PBEsol predicts that Sc2GaN3 (P-3m1) (remark: without LO-TO splitting) has a top zone-centre optical mode of 647 cm^-1.

GW (G₀W₀@PBE) predicts that trigonal B3As2Sb (P3m1, no. 156) has a calculated direct band gap of 2.292 eV.

LDA gives cassiterite (tin dioxide) a calculated direct band gap of 1.123 eV. In the lab, it shows a band gap of 3.6 eV (tetragonal).

PBEsol predicts that full-Heusler LuPd2Sn has an a of 6.622 Å, a D_calc of 11.59 g/cm^3 and an average distance from each atom to its closest neighbor of 2.867 Å. Measurements on it find a = 6.644 Å (powder X-ray diffraction).

PBEsol gives tetragonal La2AsP (P4/mmm, no. 123) a v_t (polycrystal) of 2.757 km/s and an elastic Debye temperature θ_D of 301.7 K.

PBEsol predicts that L12 Ag3Mg has a volume of 17.0 A^3/atom. As measured, it has a volume of 17.34 Å³/atom (diffraction).

PBE0 predicts that chalcopyrite copper gallium telluride has a calculated electronic band gap of 1.74 eV. As measured, it has a band gap of 1.2 eV (chalcopyrite, 300 K).

PET-OMAD-S (machine-learned potential) predicts that trigonal Y3MgTl2 (P-3m1, no. 164) has an E_form of -0.40 eV atom⁻¹.